Simulation summary

| Formula | Space group | Method | Volume per atom [Å3/atom] | observed |
|---|---|---|---|---|
| monoclinic antimony selenide iodide | No. 12 | r2SCAN+rVV10 | 34.0 | SbSeI (Pnma): volume 31.15 Å³/atom (diffraction) |
| GaSnSbO6 | P312 | HSE06 | 11.1 | - |
| tetragonal CuThNSe | No. 129 | r2SCAN | 18.1 | - |
| LiB6C | Amm2 | r2SCAN | 7.4 | - |
| monoclinic Be(BF$_{4}$)F | No. 4 | r2SCAN+rVV10 | 10.8 | - |
| NaCl-type thorium monosulphide | - | r2SCAN+rVV10 | 23.2 | volume 22.93 Å³/atom (diffraction) |
| rhombohedral PaTaC$_{2}$ | No. 166 | r2SCAN | 13.4 | - |
| cubic PtIn$_{2}$I$_{6}$ | No. 225 | r2SCAN+rVV10 | 36.3 | - |
| hexagonal scandium monotelluride | No. 194 | r2SCAN | 25.4 | volume 24.71 Å³/atom (293 K, diffraction) |
| monoclinic SrCaIBr$_{3}$ | No. 14 | r2SCAN+rVV10 | 32.7 | - |
| orthorhombic selenium(I) bromide | No. 60 | r2SCAN+rVV10 | 31.7 | Se2Br2 (Aea2): volume 31.48 Å³/atom (diffraction) |
| tetragonal AcSI | No. 129 | vdW-DF-cx | 32.3 | - |
| tetragonal Na$_{21}$Ba$_{5}$B$_{24}$ | No. 123 | r2SCAN | 23.1 | - |
| Li2La3I5 | P-3m1 | r2SCAN+rVV10 | 30.0 | - |
| cubic Ba$_{2}$SnSbO$_{6}$ | No. 225 | r2SCAN | 14.7 | - |
| orthorhombic Sr$_{2}$BeSb$_{2}$ | No. 72 | r2SCAN+rVV10 | 29.7 | - |